Simulation summary

1. monoclinic AlNbO4: DFT-PBEsol volume 12 Å³ per atom
2. α-OsP4 [P21/c]: DFT-PBEsol volume 15 Å³ per atom
3. AgHfVO5 [C2/c]: MACE-MPA-0+D3(BJ) (machine-learned potential) (remark: doubtful: it relaxed to a cell whose proportions differ from the given one's by over 8%) volume 15 Å³ per atom
4. ZrPt2SSe5 [P3m1, no. 156], +2.25% uniaxial strain along [0001]: rVV10 volume 23 Å³ per atom
5. Ti3Au [P4/mmm, no. 123], -1% biaxial strain in the (001) plane: DFT (r2SCAN) volume 17 Å³ per atom [measured: unstrained Ti3Au (Pm-3m): volume 17.83 Å³/atom (diffraction)]
6. HfZrSe2Te2 [Pm, no. 6]: r2SCAN+D3(BJ) volume 28 Å³ per atom
7. ilmenite-type CaSnO3: vdW-DF volume 14 Å³ per atom [measured: volume 13.29 Å³/atom (diffraction)]
8. Na2In2Se3Te [C2, no. 5]: DFT-PBEsol volume 32 Å³ per atom
9. BeCdO2 [I-42d, no. 122], at 6 GPa: DFT-PBEsol volume 10 Å³ per atom
10. Y2PdGa [P4/mmm]: MS2 volume 22 Å³ per atom
11. IBr [P2_1/c, no. 14], at 2 GPa: DFT (LDA) volume 30 Å³ per atom
12. TaTiC2 [Pmmn, no. 59]: DFT-PBEsol volume 10 Å³ per atom